compound & space group & case & functional & remark & result & experimental value \\
\hline
nitrogen (N) & P63/mmc, hexagonal & at 1 GPa & DFT-LDA & doubtful & harmonic mean of the directional hole effective masses 2.356 m0 & - \\
G-phase MnAl12 & - & - & LAK & - & DOS within ~0.4 eV of E_F 0.254 states/eV per atom & - \\
Na2MnF6 & P-31m, trigonal & spins ferromagnetic & GGA-PBEsol & - & net spin moment 0.33 μB/atom & - \\
MgCu2SiS4 & Pmn21 & +1.5% biaxial strain in the (100) plane, other dimensions held & GGA-PBEsol & - & electron effective mass 0.22 m0 & - \\
VZrCN & R3m, rhombohedral & +1% uniaxial strain along [0001], other dimensions held & GGA-PBEsol & - & DOS within ~0.2 eV of E_F 0.435 states/eV per atom; average Fermi velocity 4.083 10⁵ m/s; E_strained − E_unstrained 1.607 meV per atom; uniaxial tensile stress (negative in compression) 4.904 GPa & - \\
TiAlO3 & R-3, rhombohedral & +1.5% biaxial strain in the (0001) plane & r2SCAN meta-GGA & - & DOS within ~0.2 eV of E_F 0.406 states/eV per atom; spin polarisation near the Fermi level 100 %; maximum spin magnetic moment on a single atom 0.861 Bohr magnetons; E_strained − E_unstrained 5.728 meV per atom; average of the two in-plane principal stresses (tension taken as positive) 6.548 GPa & - \\
CaPdCl4 & I4/mcm & - & MACE-MPA-0 (machine-learned potential) & - & atomic volume 24.5 Å³/atom & - \\
SnNi3 & I4/mmm, tetragonal & - & PET-OMat-S (machine-learned potential) & - & ΔH_f -0.16 eV atom⁻¹ & SnNi3 (LT, P63/mmc): formation enthalpy = -93.8 kJ/mol, or -0.243 eV/atom (298 K) \\
Rb3TcO4 & I-42m, tetragonal & -2% uniaxial strain along [100] & MACE-MPA-0 (machine-learned potential) & - & atomic volume 22.2 Å³/atom & - \\
arsenic monosulfide (AsS) & C2/m, monoclinic & - & HSE06+D3(BJ) & doubtful & computed minimum direct band gap 0.880 eV & - \\
ordered LiAlSe0.5S1.5 & Fmm2, orthorhombic & P1 order with 67% unlike pairs & HSE06 hybrid DFT & - & D_calc 2.491 g cm⁻³; mean NN distance 2.320 angstrom & - \\
Hg3PbTe4 & P-43m & - & MACE-MPA-0 (machine-learned potential) & - & bulk modulus B 35 GPa & - \\
C5H5FBrN & P21/m, monoclinic & at 6 GPa & r²SCAN+D3(BJ) & - & harmonic mean of the directional hole effective masses 1.706 m0 & - \\
CCl3F3Pb & C2/m, monoclinic & - & HSE06+D3 & doubtful & harmonic mean of the directional hole effective masses 3.954 m0 & - \\
CuZr & Cm, monoclinic & - & GGA-PBEsol & - & shortest Cu–X distance (X any atom) 2.516 angstrom & - \\
Nb2In & I4/mmm, tetragonal & - & HSE06 hybrid DFT & - & C13 91.89 GPa; C33 205.7 GPa; C44 101.8 GPa; ν_H 0.250; aggregate compressional wave velocity V_P 5.481 km s⁻¹; transverse elastic wave velocity in the polycrystal 3.166 km s⁻¹ & - \\
Ni3AlZn2Ga & C2/m, monoclinic & -0.8% biaxial strain in the (010) plane & r2SCAN meta-GGA & - & DOS within ~0.2 eV of E_F 0.483 states/eV per atom; E_strained − E_unstrained 1.541 meV per atom; average of the two in-plane principal stresses (tension taken as positive) -2.259 GPa & - \\
silicon diselenide (SiSe2) & P-3m1, trigonal & -3% uniaxial strain along [11-20] & rev-vdW-DF2 & - & atomic volume 21.3 Å³/atom & unstrained SiSe2 (Ibam): volume = 28.25 Å³/atom (diffraction) \\
C2H12F6N6Ti & C2/m, monoclinic & at 2 GPa & r²SCAN+D3(BJ) & - & atomic volume 8.7 Å³/atom & - \\
Co4InSn2Sb & I4/mmm, tetragonal & on the lattice of Ag4InSn2Sb & r2SCAN meta-GGA & - & DOS within ~0.2 eV of E_F 1.007 states/eV per atom; spin polarisation near the Fermi level -44.23 %; maximum spin magnetic moment on a single atom 1.935 Bohr magnetons & - \\
Co5Te8 & C2/m & - & N12 & - & net spin moment 0.05 μB/atom & - \\
Hf4Ir3Au & Pm, monoclinic & - & HISS & - & DOS within ~0.2 eV of E_F 0.434 states/eV per atom & - \\
HfSnS4 & P-3m1, trigonal & - & rev-vdW-DF2 & - & harmonic mean of the directional hole effective masses 0.894 m0 & - \\
ZnGd3O & R-3m, rhombohedral & - & r2SCAN meta-GGA & - & C33 131.9 GPa; C44 53.91 GPa; max. Γ phonon freq. (computed cell) 398.6 cm⁻¹; maximum spin magnetic moment on a single atom 7.096 Bohr magnetons; ν_H 0.254; aggregate compressional wave velocity V_P 4.101 km s⁻¹ & - \\
Rh4CuAl3 & Pmmm, orthorhombic & at 1.5 GPa & SG4 & - & DOS within ~0.2 eV of E_F 0.422 states/eV per atom & - \\
FeCo5Ge2 & I4/mmm, tetragonal & - & GGA-PBEsol & - & atomic volume 11.2 Å³/atom & - \\
CdClI & P21/m, monoclinic & +3.6% uniaxial strain along [001], other dimensions held & r²SCAN+D3(BJ) & doubtful & harmonic mean of the directional hole effective masses 0.724 m0 & - \\
A15 Mo3Sn & Pm-3n & - & r2SCAN meta-GGA & - & ΔH_f 0.06 eV atom⁻¹ & - \\
La2NiSnO6 & P4/mmm, tetragonal & at 3 GPa & r2SCAN meta-GGA & - & net spin moment 0.20 μB/atom & - \\
kesterite Ag2ZnSiS4 & - & -4.5% biaxial strain in the (001) plane & r²SCANh & - & computed minimum direct band gap 2.949 eV & unstrained Ag2ZnSiS4 (Pc): optical gap = 3.28 eV \\
potassium molybdate(VI) (K2MoO4) & Fd-3m, cubic & on the lattice of Ag2MoO4 & HSE06 hybrid DFT & - & mean NN distance 1.967 angstrom; average nearest-neighbor distance at the 6-coordinate K site 2.523 angstrom & - \\
CH6F6N3As & R-3m, rhombohedral & - & r²SCAN+D3(BJ) & - & lowest zone-centre optic mode frequency (negative when imaginary) 48.22 cm⁻¹ & - \\